Calculations on the Ti5Te4 (110) surface [I4/m] (14.3 Å film) with HISS yield a density of states within about 0.2 eV of the Fermi level of 0.454 states/eV per atom.
With HSE06, we obtain for Ta8Ag [I4/mmm] a density of states within about 0.2 eV of the Fermi level of 0.640 states/eV per atom.
With HSE03, we obtain for Hf2TaGe6 [C222] a density of states within about 0.2 eV of the Fermi level of 0.247 states/eV per atom.
With vdW-DF-cx, we obtain for the BaMg2Si2 (100) surface [I4/mmm] (13.8 Å film) a density of states within about 0.2 eV of the Fermi level of 0.300 states/eV per atom.
With r2SCAN, we obtain for the Fe5Si (10-10) surface [P-3m1] (10.2 Å film) a density of states within about 0.2 eV of the Fermi level of 0.626 states/eV per atom, a spin polarisation near the Fermi level of -31.87 % and a largest spin moment on one atom of 2.852 μB.
With LDA, we obtain for a (100) film of Pd4Au4Bi (about 9 Å thick (on the ordered crystal's own axes)) a density of states within about 0.2 eV of the Fermi level of 0.504 states/eV per atom.
With r2SCAN+rVV10, we obtain for the Hf2ZrNi (110) surface [P4/mmm] (6.7 Å film) a density of states within about 0.2 eV of the Fermi level of 1.128 states/eV per atom.
As measured, PuSb (Fm-3m) has an ordered moment of 0.75 μB (single crystal, for Pu, neutron diffraction). Calculations on rock-salt plutonium monoantimonide with PBEsol+SOC yield a density of states within about 0.2 eV of the Fermi level of 3.488 states/eV per atom, a largest spin moment on one atom of 4.627 μB and a largest orbital moment on one atom, in size of 3.003 μB.
With PBEsol, we obtain for the CoMoAs2 (10-10) surface [P6_3/mmc] (11.8 Å film) a density of states within about 0.2 eV of the Fermi level of 0.755 states/eV per atom.
Calculations on the Ba4In2O (001) surface [I4_1/amd] (7.6 Å film) with HISS yield a density of states within about 0.2 eV of the Fermi level of 0.875 states/eV per atom.
With BLYP, we obtain for the (001) surface of VB3 [C2/m] (5.5 Å film) a density of states within about 0.2 eV of the Fermi level of 0.180 states/eV per atom.
Calculations on the Sc3Ir2Co (10-10) surface [P-3m1] (11.6 Å film) with SOGGA yield a density of states within about 0.2 eV of the Fermi level of 0.589 states/eV per atom, a spin polarisation near the Fermi level of -1.95 % and a largest spin moment on one atom of 0.719 μB.